1. body-centered cubic Ni: GGA-PBE density of electronic states g(E) within roughly 0.2 eV on either side of the Fermi level 1.637 states/eV per atom, ⟨vF⟩ 2.692 10⁵ m/s, spin polarization near the Fermi level -65.51 %, largest local magnetic moment (spin contribution) 0.547 μ_B, ΔE vs. FCC 93.78 meV atom⁻¹; vs measured: Ni (Fm-3m): ordered moment 0.62 μB (for Ni, neutron scattering)